When PtCdAl₂ (space group P-3m1) is calculated with PBE, the average DOS within approximately ±0.2 eV of the Fermi level is 0.511 states/eV per atom and the average band velocity magnitude at EF is 7.471 10⁵ m/s. Experimentally, VO2 (P42/mnm) has a volume of 9.77 Å³/atom (diffraction). We ran PBEsol on rutile VO₂ (space group P4₂/mnm) and found that its average volume per atom is 9.6 A^3/atom. In the lab, CuInSe1.5S0.5 (alloy, I-42d) shows a band gap of 1.1 eV (film, 295 K, optical transmission). When Cu₂In₂SSe₃ (space group C2) is calculated with PBE+U, the computed bandgap is 0.31 eV. We ran PBE on VNbC₂ (10-10) (space group R-3m) (5.3 Å slab) and found that its work function φ is 4.15 eV. When Sc₂PBr₂Cl (space group Pmmm) is calculated with LDA, the ΔHf is -1.66 eV/atom. We ran PBEsol on the (11-20) surface of ilmenite-type ZnGeO3 (space group R-3) (5.0 Å film) and found that its mean nearest-neighbor separation is 1.856 Å, its separation of the film's two opposite outermost atomic planes is 4.217 Å and its shortest interatomic distance is 1.790 Å. We ran PBE on Pb₆SeS₅ (010) (space group C2/m) (19.2 Å slab) and found that its mean nearest-neighbor separation is 2.873 Å, its separation of the film's two opposite outermost atomic planes is 17.02 Å and its shortest interatomic distance is 2.778 Å. We ran r2SCAN on Ge-site Ga in Ge₃SiO₈ (space group R-3) (1 out of 6) and found that its net magnetic moment of the simulation cell (spin only) is 1 μ_B and its maximum site-projected spin moment is 0.088 μ_B. When CoAl (11-20) (space group R-3m) (8.0 Å slab) is calculated with PBEsol, the net magnetic moment μ is 0.34 μ_B/atom. We ran PET-MAD-S 1.6 (machine-learned potential) on a neutral Al interstitial in GaAl₄As₃Sb₂ (space group Cm) (pure-element reservoirs, 30-atom supercell) and found that its formation enthalpy is 2.08 eV. When laurionite-type HPbOBr (100) (3.6 Å slab) is calculated with r2SCAN, the VBM depth below vacuum is 6.21 eV. We ran r2SCAN on a 2D sheet of WTiTe₂Se₂ (remark: doubtful: it includes the strain energy of another functional's geometry) and found that its mixing energy relative to isostructural WTiTe₄ and WTiSe₄ sheets is -4.262 meV per atom. We ran r2SCAN on SnSi₃ (11-20) (space group R3m) (10.2 Å film with H-terminated surfaces) and found that its VBM depth below vacuum is 4.72 eV. When a neutral W-on-Nb antisite in NbWS₄ (space group Pmma) (pure-element reservoirs, 24-atom supercell) is calculated with PBE+D3(BJ), the formation enthalpy is 0.62 eV. We ran PBE0@PBE on InGaAlN₃ (100) (space group P2₁) (9.8 Å slab) and found that its EA is 3.43 eV. We ran PBE+D3(BJ) on In₂SeS (space group R3m) and found that its a is 3.946 Å, its lattice parameter c is 24.42 Å, its volumetric mass density is 5.154 g/cm^3, its mean nearest-neighbor separation is 2.592 Å and its average interlayer spacing is 8.139 Å. We ran r2SCAN on Al-site Sn in Al₂SbAs (space group P-4m2) (1 out of 16) (remark: doubtful: it includes the strain energy of another functional's geometry) and found that its substitutional energy is 1.60 eV. We ran r2SCAN on Mo-site Fe in HfMoSi₂C₄ (space group P3m1) (1 out of 4) (remark: doubtful: the average over energy may be far from the value at the Fermi level itself, and can even change the other way) and found that its average DOS within approximately ±0.4 eV of the Fermi level is 0.217 states/eV per atom. We ran MACE-MPA-0 (machine-learned potential) on P substituting for Si (site 1 of 5) in SnSi5C6 (space group P3m1) (1 in 15) and found that its substitutional energy is 1.26 eV. We ran r2SCAN on Ni-site Co in NbNiSi (space group F-43m) (25% Co doping) and found that its average DOS within approximately ±0.4 eV of the Fermi level is 0.656 states/eV per atom. When a 2D sheet of InSe (space group R3m) (layer count 2) is calculated with PBE+D3(BJ), the effective mass of electrons is 0.15 m_0. When Hf₂ZrMoPb₂ (space group Immm) is calculated with PET-MAD-S 1.6 (machine-learned potential) (remark: doubtful: it relaxed to a cell whose proportions differ from the given one's by over 8%), the bulk modulus B0 is 103 GPa. As measured, MgTi2O5 (Cmcm) has a volume of 11.37 Å³/atom (diffraction). When karrooite (MgTi₂O₅) is calculated with PBE, the average volume per atom is 11.6 A^3/atom. When N substituting for O (site 1 of 2) in GdNbO4 (space group C2/c) (12.5% N) is calculated with PBE, the a is 7.152 Å, the unit cell dimension b is 11.25 Å, the lattice parameter c is 5.105 Å, the average distance from the impurity site to its closest neighbour is 1.988 Å and the change in cell volume per atom is 0.533 %. When wurtzite AlP (10-10) (space group P6₃mc) (10.0 Å slab) is calculated with r2SCAN, the surface energy γ is 0.91 J/m2. When a neutral P vacancy defect (site 2 of 3) in Al₄P₃As (space group R3m) (pure-element reservoirs, 32-atom supercell) is calculated with SevenNet-l3i5 (machine-learned potential), the formation enthalpy is 4.15 eV. When ScCdInO₄ (11-20) (space group R3m) (8.5 Å slab) is calculated with PBE0+D3(BJ)-ATM, the EA is 2.83 eV. When NiAs-type PtSb (10-10) (space group P6₃/mmc) (3.7 Å slab) is calculated with PBE, the average DOS within approximately ±0.2 eV of the Fermi level is 0.897 states/eV per atom. When MoCu₂Al (space group P4/mmm) is calculated with PET-OMAD-S (machine-learned potential) (remark: doubtful: it relaxed to a cell whose proportions differ from the given one's by over 8%), the average volume per atom is 13.0 A^3/atom. When MgLaGa (space group P-62m) is calculated with PET-OMat-S (machine-learned potential), the VRH shear modulus G is 30.62 GPa, the Hill-averaged Young's modulus is 75.75 GPa, the C11 is 78.17 GPa, the C12 is 27.61 GPa, the C13 is 34.24 GPa and the C33 is 84.31 GPa. Measurements on bulk La2O3 (P-3m1) find a band gap of 6.0 eV (indirect, approximate). When A-La₂O₃ (11-20) (7.8 Å slab) is calculated with vdW-DF2, the computed bandgap is 2.78 eV. We ran LDA on chalcopyrite CuInSe₂ (110) (4.1 Å slab) (remark: doubtful: it includes the strain energy of another functional's geometry) and found that its surface energy γ is 0.45 J/m2.